crystal; space group; functional; atomic volume [Å³/atom]; measured
MgGa2As2S4; P-3m1; r2SCAN+rVV10; 21.8; -
FrLaO2; Pna21; HSE06; 28.0; -
PdGe; Pm-3m; r²SCAN; 15.5; PdGe (Pnma): volume = 15.75 Å³/atom (diffraction)
Li2BiSbS4; C2; HSE06; 21.2; -
LiLuPd2; Fm-3m; GGA-PBEsol; 16.8; -
BaPd2; P63/mmc; r²SCAN; 21.7; -
ScAuGe; F-43m; r²SCAN; 20.2; ScAuGe (P63mc): volume = 18.34 Å³/atom (diffraction)
BaMgTe2; Pmc21; r2SCAN+rVV10; 42.4; -
BiInBr6; R-3; r2SCAN+rVV10; 31.0; -
Y2CH2; P-3m1; r²SCAN; 14.0; volume = 13.88 Å³/atom (diffraction)
CsTlPo4; P4/mmm; r2SCAN+rVV10; 43.3; -
ordered Sr0.5Ca3.5Pd; P4mm; r²SCAN; 37.5; -
Zr2Te3; P3m1; r2SCAN+D4; 27.9; -
ThRu4P12; Im-3; r²SCAN; 15.5; -
Ca2Sn5Sb; P4/mmm; GGA-PBEsol; 25.9; -
NaBaPdH3; P63/mmc; r²SCAN; 16.1; -
Na2CaMgSb2; Pmc21; r2SCAN+rVV10; 27.6; -
BaAlSn; P3m1; r²SCAN; 32.6; -
CdBrF; P4/nmm; r²SCAN; 19.8; -
tetragonal BaNi2P4; -; r2SCAN+rVV10; 17.4; -
ScNiAl4; Cmcm; r²SCAN; 16.0; -
ilmenite-type TiSnO3; -; optB86b-vdW; 15.4; -
Ti2Cu; I4/mcm; r²SCAN; 15.5; -
SrMg7P; I4mm; GGA-PBEsol; 23.2; -